- Ti₅CN₄ (I4/m, tetragonal), at the lattice parameters of Hf₅CN₄: DFT-PBEsol density of states within about 0.2 eV of the Fermi level 0.453 states/eV per atom
- ordered InSb₀.₇₅P₀.₂₅ (P-43m, cubic), at the lattice parameters of Ga₄Sb₃P: DFT-PBEsol mean distance to the nearest neighbour 2.502 Å, mean distance from the In site to its 4 nearest neighbours 2.577 Å
- InB₅N₆ (P-62m, hexagonal): rev-vdW-DF2 energy of formation -0.77 eV per atom
- AlLa₃O₆ (Pm, monoclinic): LAK (remark: doubtful) mean electron mass 0.88 electron masses
- TiSiO₄ (F-43m, cubic): DFT-PBE density 1.834 g/cm³, mean distance to the nearest neighbour 1.669 Å, lattice constant a 7.973 Å
- MoSiC2 (P3m1), +0.75% biaxial strain in the (0001) plane: DFT (r2SCAN) strain normal to the (0001) plane -0.465 %
- TiMg₂O₄ (P4₁22, tetragonal), -4.5% (001) biaxial strain, out-of-plane dimension fixed: DFT (LDA) mean distance to the nearest neighbour 1.881 Å, shortest distance from O to its first shell of neighbours 1.849 Å, longest distance from O to its first shell of neighbours 2.006 Å
- In3GaO6 (R32), +0.75% biaxial strain in the (10-10) plane: PET-OMat-S (machine-learned potential) volume 12.5 Å³ per atom
- Zr₂SnBaO₆ (Pmm2, orthorhombic), (010)-plane biaxial strain: -3.6%: MACE-MPA-0 (machine-learned potential) energy relative to the unstrained cell 34.75 meV/atom, mean in-plane stress, positive in tension -10.65 GPa
- bcc Nb, at p = 4 GPa: PW91 density of states within about 0.2 eV of the Fermi level 1.519 states/eV per atom, mean Fermi velocity 5.614 10⁵ m/s
- WSeTe, two-dimensional (2D) nanosheet, biaxially strained in plane by -1%: Stillinger-Weber (force field) lowest optical phonon at the zone centre (negative if imaginary) 131.1 cm⁻¹
- SiO₂ (Fddd, orthorhombic), uniaxial strain ∥ [100]: +0.5%: non-SCC DFTB (tight binding) volume 13.1 Å³ per atom [experimental value: unstrained SiO2 (P3221): volume 12.58 Å³/atom (298 K, diffraction)]
- LaScIn₂O₆ (P-6m2, hexagonal): hybrid DFT (HSE06) theoretical band gap 2.56 eV
- ordered MoS₁.₅Te₀.₅ (Imm2, orthorhombic), at p = 2 GPa: PBE+D3(BJ) (remark: doubtful) mean electron mass 0.64 electron masses
- MoTiN₂ (Pmm2, orthorhombic): DFT-PBEsol lowest optical phonon at the zone centre (negative if imaginary) 259.6 cm⁻¹
- CaSi₆N₈ (Imm2, orthorhombic): DFT-PBE mean electron mass 1.46 electron masses
- cubic BaZrO3 (Pm-3m), +2% uniaxial strain along [111]: DFT (LDA) volume 14.4 Å³ per atom [experimental value: unstrained BaZrO3 (Pm-3m): volume 14.73 Å³/atom (diffraction)]
- Co₃PtSi₄ (Amm2, orthorhombic), +1.5% (010) biaxial strain, out-of-plane dimension fixed: DFT-PBEsol theoretical band gap 0.00 eV
- Al₂GaSb₃ (I-4m2, tetragonal): DFT-PBE elastic constant C13 33.36 GPa, elastic constant C33 74.86 GPa, elastic constant C44 36.75 GPa, Poisson's ratio (Hill average) 0.242, Vickers hardness (empirical estimate) 4.446 GPa, longitudinal speed of sound in a polycrystal 4.421 km/s
- beta-Ga₂O₃ (C2/m, monoclinic): r²SCAN+D4 energy of formation -2.14 eV per atom [experimental value: formation enthalpy -1089.1 kJ/mol (monoclinic, 298 K)]
- Hf2ZrTiO8 (C2/m), -1.5% biaxial strain in the (001) plane: DFT-PBE longest distance from Hf to its first shell of neighbours 2.101 Å, strain normal to the (001) plane 1.811 %
- Ca2CoNi6P4 (Pmn21): DFT-PBE energy of formation -0.74 eV per atom
- TiZrHfSe₆, two-dimensional (2D) nanosheet, biaxially strained in plane by +0.75%: DFT-PBEsol energy relative to the unstrained cell 0.780 meV/atom, mean in-plane stress, positive in tension 0.603 N/m
- NiCoSe₂ (P-3m1, trigonal): DFT-PBE density of states within about 0.2 eV of the Fermi level 0.838 states/eV per atom, mean Fermi velocity 3.306 10⁵ m/s